formula, space group, case, method, remark, result, expt.
Ga, I-43d, -1% biaxial strain in the (111) plane, DFT (r2SCAN), -, calculated band gap 0.00 eV, "unstrained Ga (Cmce): band gap 0 eV (a metal, no gap)"
ordered Ga₁.₅Al₀.₅O₃, Cm, under biaxial strain of -1% in the (010) plane, GFN1-xTB (tight binding), -, "energy relative to the unstrained cell 1.746 meV/atom; mean in-plane stress, positive in tension -2.566 GPa", -
Hf₂MoMnAl₂, Amm2, under biaxial strain of -1% in the (010) plane, DFT-PBE, -, net moment 0.20 μB/atom, -
Ge₂BiSb₃Te₈, Pm, applied [100]–[010] shear of +6.75%, DFT (r2SCAN), -, mean distance to the nearest neighbour 2.840 Å; shortest distance from Te to its first shell of neighbours 2.698 Å, -
δ′-NbN, P63/mmc, -, DFT-PBE, -, volume 10.7 Å³/atom, volume 10.55 Å³/atom (diffraction)
ordered Hf₀.₅Ti₀.₅B₂, P6/mmm, +3.6% [0001] uniaxial strain, LAK, -, "density of states within about 0.2 eV of the Fermi level 0.111 states/eV per atom; energy relative to the unstrained cell 16.02 meV/atom; uniaxial stress, positive in tension 14.81 GPa", -
In3GaPAs3, Pmm2, -1% biaxial strain in the (001) plane, DFT-PBEsol, -, "energy relative to the unstrained cell 1.495 meV/atom; mean in-plane stress, positive in tension -0.888 GPa", -
NbNO, I41md, -, PET-MAD-S 1.6 (machine-learned potential), -, volume 13.1 Å³/atom, NbNO (P21/c): volume 10.65 Å³/atom (diffraction)
Sn₂CSi, R3m, under biaxial strain of -1% in the (0001) plane, DFT-PBE, -, "density of states within about 0.2 eV of the Fermi level 0.224 states/eV per atom; mean Fermi velocity 3.820 10⁵ m/s; energy relative to the unstrained cell 2.292 meV/atom; mean in-plane stress, positive in tension -1.474 GPa", -
t-Se, -, -1.5% [11̄00] uniaxial strain, PET-OMAD-S+D3(BJ) (machine-learned potential), -, volume 22.2 Å³/atom, unstrained Se (P3221): volume 27.10 Å³/atom (diffraction)
ZrO₂, P4₂/nmc, +1% [100] uniaxial strain, rigid-ion Morse (force field), doubtful: this method may have relaxed the cell to another structure than the given one, volume 11.0 Å³/atom, unstrained ZrO2 (P42/nmc): volume 11.13 Å³/atom (diffraction)
paraelectric LiNbO₃, R3̄c, -, TPSS, -, calculated band gap 2.63 eV, "LiNbO3 (R3c): optical gap 3.78 eV (single crystal, indirect, non-reduced crystal, optical absorption)"
ordered CuIn₀.₅Al₀.₅Te₂, I4̄, -2.4% [110] uniaxial strain, DFT (LDA), -, mean electron mass 0.05 m_e, -
MnP-type ZrTe, -, -, DFT-PBEsol, -, density of states within about 0.2 eV of the Fermi level 0.411 states/eV per atom, -
K2IrF6, P-3m1, -, HSE03, -, largest spin moment on one atom 0.792 μB, -
CdMg4S5, R3m, -, SevenNet-0 (machine-learned potential), without LO-TO splitting, top optical phonon 350 cm-1, -
delta-ZrH₂, Fm3̄m, -, PET-OMat-S (machine-learned potential), -, lowest optical phonon at the zone centre (negative if imaginary) 1035 cm⁻¹, -
ordered In₀.₅Ga₀.₅S, P6̄m2, -, DFT-PBEsol, -, mean electron mass 0.15 m_e, -
ordered W₀.₅Mo₀.₅SSe, P6̄m2, under biaxial strain of +0.5% in the (0001) plane, PET-OMAD-S+D3(BJ) (machine-learned potential), without LO-TO splitting, top optical phonon 449 cm-1, -
ordered W₀.₅Mo₀.₅S₁.₂₅Se₀.₇₅, -, 2D form, DFT (r2SCAN), doubtful, hole mass (harmonic mean over directions) 2.852 m_e, -
ordered Zr₀.₅Ti₀.₅O₂, Cmmm, under biaxial strain of -0.5% in the (001) plane, DFT (LDA), doubtful, mean electron mass 0.89 m_e, -
CuAl, Pm3̄m, -, DFT-PBE, -, density of states within about 0.2 eV of the Fermi level 0.321 states/eV per atom; mean Fermi velocity 9.020 10⁵ m/s, -
W2MoO9, P-3m1, -, DFT-PBE, doubtful, mean electron mass 0.23 m_e, -
KNa₂CuO₂, I4mm, -, DFT (r2SCAN), -, energy of formation -1.23 eV/atom, -
MgHg₅S₃Se₃, P3m1, -, DFT-PBE, -, density 6.684 g/cm³; mean distance to the nearest neighbour 2.605 Å; lattice constant a 4.303 Å; lattice constant c 21.08 Å; mean distance from the Hg site to its 4 nearest neighbours 2.657 Å, -
Ge3Si7, Imm2, +1.5% biaxial strain in the (001) plane, DFT (r2SCAN), -, calculated smallest direct gap 0.925 eV, -
Co3NiB2, Fmm2, -, WC, -, net moment 0.43 μB/atom, -
SnSiGe2, Fmm2, +3% biaxial strain in the (001) plane, PET-OMAD-S (machine-learned potential), -, "energy relative to the unstrained cell 14.21 meV/atom; mean in-plane stress, positive in tension 2.750 GPa", -
KLaHf₂O₆, Amm2, -, revPBE, -, volume 14.4 Å³/atom, -
antifluorite Mg₂Pb, -, -, DFT-PBEsol, -, volume 26.6 Å³/atom, "volume 26.38 Å³/atom (293 K, diffraction)"
Ti₂VMoSi₈, C222, -, DFT-PBE, -, density of states within about 0.4 eV of the Fermi level 0.382 states/eV per atom, -
ordered Hf₀.₇₅Ti₀.₂₅O₂, Cmmm, -, DFT-PBEsol, doubtful, hole mass (harmonic mean over directions) 0.697 m_e, -